Computed values

A (001) film of FeCo2 (about 8 Å thick ({0001} on the underlying hexagonal axes)) was studied in DFT (r2SCAN), where its net magnetic moment equals 2.10 μB per atom. Within DFT (LDA), Co3Fe (Pm-3m) is found to have a net magnetic moment of 1.78 μB per atom. The (0001) surface of dhcp Co (P63/mmc) (18.2 Å film) was studied in rVV10, where its net magnetic moment equals 1.62 μB per atom. The (110) face of tetrataenite (FeNi) (5.2 Å film) was studied in PW91, where its net magnetic moment equals 1.74 μB per atom. Within HSEsol, the (11-20) surface of CdMnTe2 (P-3m1) (8.5 Å film) is found to have a net magnetic moment of 1.25 μB per atom. NiAs-type CrSb (P63/mmc) was studied in DFT (LDA) (remark: doubtful), where its net magnetic moment equals 1.14 μB per atom. Within DFT (LDA), a sheet of α-MoCl3 (C2/m) (1 layer) is found to have a net magnetic moment of 0.00 μB per atom. Within DFT (LDA), hexagonal Gd₂O₃(0001) surface (11.5 Å film) is found to have a net magnetic moment of 2.80 μB per atom. Within DFT (LDA), a sheet of LiAgReI6 (R3) (1 layer) is found to have a net magnetic moment of 0.33 μB per atom. CrMo₃FeCoB₄ (Pm) was studied in DFT-PBE, where its net magnetic moment equals 0.22 μB per atom. Within revPBE, CrZn₂Te₃(010) surface (Imm2) (19.8 Å film) is found to have a net magnetic moment of 0.67 μB per atom. VPt3 (Pm-3m) was studied in DFT-PBEsol, where its net magnetic moment equals 0.31 μB per atom. As measured, it has a saturation moment per atom of 0.025 μB (4.2 K, high-field magnetization to 150 kOe). Within DFT (LDA), a thin film exposing the (112̄0) face of Ni (about 8 Å thick) is found to have a net magnetic moment of 0.69 μB per atom. NiPt(112̄0) surface (R3̄m) (4.0 Å film) was studied in revPBE, where its net magnetic moment equals 0.69 μB per atom. SrCoNiAs₂(100) surface (I4̄m2) (4.0 Å film) was studied in DFT-PBE, where its net magnetic moment equals 0.15 μB per atom. Au₄CoCuSn₂ (I4mm) was studied in DFT (LDA), where its net magnetic moment equals 0.14 μB per atom.